HSE06 gives Cs3 F1 H2 (Immm) a calculated smallest direct gap of 3.840 eV, a median energy of the optical transitions of 11.32 eV and an energy relative to the Cmcm structure of 0.63 meV/atom. B1WC gives Bi1 Ge2 Nb1 O6 (R3) (on the lattice of Sn2BiNbO6) a calculated smallest direct gap of 3.386 eV. TPSS gives LiCuZnHfS4 (P222) (+2% uniaxial strain along [010], other dimensions held) a calculated smallest direct gap of 1.476 eV. PBE0@PBE predicts that Al3 As8 Ga5 (Cm) has a calculated smallest direct gap of 2.216 eV. HSE06 predicts that calcium metavanadate (P3̄1m) has a calculated smallest direct gap of 3.201 eV. GW (G0W0@r2SCAN) predicts that Cd8 Mg2 S6 Se3 Te1 (Pm) has a calculated smallest direct gap of 2.003 eV. Experiment gives unstrained As2S3 (phase not stated) a smallest direct gap of 2.9 eV (single crystal, 10 K, strong direct-transition edge, optical absorption). GLLB-SC gives orpiment (diarsenic trisulfide) (P2₁/c) (+2% biaxial strain in the (010) plane) a calculated smallest direct gap of 3.371 eV. When unstrained MgWO4 (wolframite, monoclinic, P2/c) is measured, the band gap is 4.06 eV. r2SCAN predicts that monoclinic magnesium tungsten oxide (-1% uniaxial strain along [010]) has a calculated smallest direct gap of 3.854 eV.